First-principles data

formula; space group; system; method; remark; result; experiment
AlGa2InSb4; C2/m, #12; -; r²SCAN; -; "mass density 6.390 g cm⁻³; mean NN distance 2.890 Å; a 15.55 Å; unit cell dimension b 4.078 Å; unit-cell parameter c 7.053 Å; interaxial angle β in the conventional cell 116.8 degrees"; -
Si2Ge3C; Imm2, #44; -; MACE-MPA-0 (machine-learned potential); -; volume per atom 17.7 Å^3/atom; -
Sc4N2O3; C2/m, #12; -; DSH+SOC; -; calculated direct band gap 3.918 eV; -
hexagonal diamond (C); -; 2H diamond input geometry; TM; doubtful: it includes the strain energy of another functional's geometry; energy relative to the diamond cubic phase 22.95 meV atom⁻¹; -
Fe4Sn3; I4/mmm; -; PET-OMat-S (machine-learned potential); doubtful: the cell is unstable against strain in DFT; "VRH shear modulus G 14.94 GPa; isotropic Young's modulus in the Voigt–Reuss–Hill (VRH) scheme 40.73 GPa; C11 114.7 GPa; C12 48.45 GPa; C13 24.46 GPa; C33 57.77 GPa"; -
ZnBeSeTe; R3m, #160; uniaxial strain ∥ [1-100]: +3%; r²SCAN; -; volume per atom 23.0 Å^3/atom; -
ordered Ta2Mo0.5W0.5; Cmmm, #65; -; HSE06; -; ΔEf -0.06 eV per atom; -
W3Nb; P4/mmm, #123; -; r²SCAN; -; volume per atom 16.4 Å^3/atom; -
Ga2V3TaC2; P3m1, #156; -; r2SCAN+SOC; -; volume per atom 12.4 Å^3/atom; -
InRhIrTa; I-4m2, #119; -; MACE-MPA-0 (machine-learned potential); -; bulk modulus B 241 GPa; -
B7NP6; R3, #146; -; r²SCAN; -; "lowest optical-branch frequency at the BZ center (negative for an imaginary mode) 315.1 1/cm; direction-averaged optical dielectric constant 8.628; n∞ (orientational average) 2.937; double refraction (ne − no) 0.008"; -
TiCdTeO6; P312, #149; -; GW (G₀W₀@r2SCAN); -; calculated band-gap energy 4.21 eV; -
ordered Hg0.5Cd0.5Se; Pmc2_1, #26; -; B3PW91; -; calculated band-gap energy 0.95 eV; -
Hg2Cd4Se2TeS3; C2, #5; -; PET-MAD-S 1.6 (machine-learned potential); -; volume per atom 28.3 Å^3/atom; -
KTaO3; Pm-3m; -1.2% uniaxial strain along [001]; HSE06; -; calculated direct band gap 4.225 eV; unstrained KTaO3 (Pm-3m): smallest direct gap 4.15 eV (295 K, spectroscopic ellipsometry)
ZnIr3; P-6m2, #187; -; MACE-MPA-0 (machine-learned potential); -; "VRH shear modulus G 109.9 GPa; isotropic Young's modulus in the Voigt–Reuss–Hill (VRH) scheme 293.1 GPa; C11 488.6 GPa; C12 208.7 GPa; C13 200.4 GPa; C33 446.5 GPa"; -